[r2SCAN] orthorhombic Li2Mn3Ga2Te8 (F222): V/N = 31.0 Å3/atom
[PBEsol] cubic MgNi2Al (Fm-3m): V/N = 12.5 Å3/atom
[r2SCAN] cubic Y3TiPd4Sb4 (P-43m): V/N = 22.8 Å3/atom
[r2SCAN] cubic Mn2Ni2SbAs (F-43m): V/N = 15.9 Å3/atom
[r2SCAN] monoclinic BaB3C2N (C2): V/N = 13.5 Å3/atom
[r2SCAN] monoclinic PdTaBO6 (C2/c): V/N = 9.9 Å3/atom
[r2SCAN] HfFeP (P-62m): V/N = 14.0 Å3/atom
[r²SCAN+rVV10] orthorhombic YMoB4 (Pbam): V/N = 10.5 Å3/atom [experiment: volume = 10.51 Å³/atom (diffraction)]
[r²SCAN+U] hexagonal CaFeRuO4 (P63mc): V/N = 11.6 Å3/atom
[r²SCAN+rVV10] triclinic Ru3P4 (P-1): V/N = 13.9 Å3/atom
[r2SCAN] tetragonal InTiWN2 (P4mm): V/N = 13.9 Å3/atom
[r²SCAN+U+rVV10] triclinic NiNbF8 (P-1): V/N = 12.7 Å3/atom
[r²SCAN+rVV10] tetragonal La2MgSnTe6 (P4/nmm): V/N = 30.9 Å3/atom
[r²SCAN+rVV10] monoclinic CoCu2GeAs3 (P2/c): V/N = 16.4 Å3/atom
[r2SCAN] orthorhombic LiSc2O3 (Immm): V/N = 10.3 Å3/atom
[r2SCAN] Nb2RuRh4Pt (I4/mmm): V/N = 14.6 Å3/atom
[r²SCAN+rVV10] ScSb3Te6 (P21/m): V/N = 33.5 Å3/atom
[r2SCAN] VCr2Cu (P21/m): V/N = 12.7 Å3/atom
[r2SCAN] tetragonal Cr6PdGa4 (I4/mmm): V/N = 13.7 Å3/atom
[r²SCAN+U] monoclinic Li2CuVO4 (Pc): V/N = 10.8 Å3/atom
[r2SCAN] monoclinic Cu4O (C2/m): V/N = 11.2 Å3/atom
[r²SCAN+U+rVV10] NiSc2SbO6 (R-3): V/N = 12.3 Å3/atom
[r2SCAN] orthorhombic Ba2MoSnAs4 (Pnma): V/N = 32.3 Å3/atom
[r2SCAN] Ga3O4 (P63mc): V/N = 11.6 Å3/atom